Formula & Space group & Theory & Remark & Energy of formation [eV/atom] & experiment \\
\hline
Al3PAsSb & Cm & PET-MAD-S 1.6+D3(BJ) (machine-learned potential) & - & -0.47 & - \\
Co$_{2}$Ni$_{2}$SiGe & No. 6 & PBEsol & - & -0.44 & - \\
intermetallic TaTiRe$_{2}$ & No. 10 & PBE & - & -0.26 & - \\
VGeSn & No. 43 & AM05 & - & 0.02 & - \\
gadolinium cadmium phosphide (Gd$_{2}$CdP$_{2}$) & No. 36 & PBE+U & - & -0.90 & - \\
intermetallic Sr$_{13}$Co$_{2}$Al$_{12}$ & No. 12 & PBE & - & -0.12 & - \\
cubic CsCdCl$_{3}$ & - & MS2 & - & -1.57 & CsCdCl3 (6-layer polytype, P63/mmc): formation enthalpy -873 kJ/mol (powder, 298.1 K, solution calorimetry) \\
InAlAsSb & Pmm2 & PBEsol & - & -0.17 & - \\
Cd$_{4}$S$_{3}$Se & No. 166 & PET-MAD-S 1.6 (machine-learned potential) & - & -0.73 & - \\
TiVGe4 & F222 & PBE & - & -0.28 & - \\
strontium gadolinium indium arsenide (Sr$_{11}$Gd$_{3}$In$_{3}$As$_{12}$) & No. 146 & PBE+U & - & -1.03 & - \\
titanium molybdenum aluminum carbide (Ti$_{2}$MoAlC$_{2}$) & No. 186 & PBE & - & -0.68 & - \\
NbSiO$_{4}$ & No. 3 & MACE-MPA-0 (machine-learned potential) & - & -2.60 & - \\
yttrium scandium indium nitride (YScInN$_{3}$) & No. 44 & PET-OMat-S+D3(BJ) (machine-learned potential) & - & -1.28 & - \\
ThCr2Si2-type LaCo$_{2}$P$_{2}$ & No. 139 & PET-OMat-S (machine-learned potential) & - & -1.02 & - \\
strontium nickel oxide (SrNi$_{3}$O$_{4}$) & No. 167 & PBE+U & - & -1.39 & - \\
scandium indium yttrium nitride (Sc$_{2}$InYN$_{4}$) & No. 10 & PBEsol & - & -1.45 & - \\
Sn$_{2}$GeSi$_{3}$N$_{8}$ & No. 6 & PET-OMat-S (machine-learned potential) & - & -0.38 & - \\
alpha-CsPbCl$_{3}$ & - & PBEsol & - & -1.56 & - \\
Pd2Ir2GeSi3 & Pm & r2SCAN+rVV10 & doubtful: it includes the strain energy of another functional's geometry & -0.60 & - \\
MgCdZn2Se4 & Pm & PBEsol & - & -0.76 & - \\
Cu$_{2}$ClBr & No. 38 & PBE & - & -0.17 & - \\
Co2AgCu & Cm & PBEsol & - & 0.31 & - \\
SiZrO$_{4}$ & No. 115 & SevenNet-0 (machine-learned potential) & - & -2.54 & SiZrO4 (phase not stated): formation enthalpy -2034.7 kJ/mol, or -3.5147 eV/atom (298 K) \\
GeSc$_{2}$Se$_{2}$Te$_{2}$ & No. 160 & LDA & doubtful: it includes the strain energy of another functional's geometry & -1.05 & - \\
Nb$_{3}$Co$_{3}$SnGeSi$_{2}$ & No. 6 & rev-vdW-DF2 & - & -0.29 & - \\
lithium tantalum niobium oxide (Li$_{2}$TaNbO$_{6}$) & No. 83 & r2SCAN & - & -2.76 & - \\
PdPtS2 & R3m & rev-vdW-DF2 & - & -0.28 & - \\
cadmium indium aluminum oxide (CdInAlO$_{4}$) & No. 160 & PBE & - & -1.87 & - \\
titanium niobium nitride (TiNbN$_{2}$) & No. 12 & PBEsol & - & -1.80 & - \\
scandium zirconium hafnium oxide (Sc$_{2}$ZrHfO$_{7}$) & No. 36 & PBE & - & -3.27 & - \\
Ta6Co16Si7 & Fm-3m & PBE & - & -0.58 & - \\